DFT results

According to HSE06 hybrid DFT, YNiGe<sub>3</sub> (Cmmm, No. 65) has a Debye temperature of 410 K. In the lab, YNiGe3 (Cmmm) shows a Debye temperature of 236 K (from the heat capacity, on a single crystal). According to r²SCANh, half-Heusler LuPtBi (F-43m) has a Debye temperature of 223 K. As measured, LuPtBi (F-43m) has a Debye temperature of 190 K (cubic half-Heusler, calorimetric, specific heat).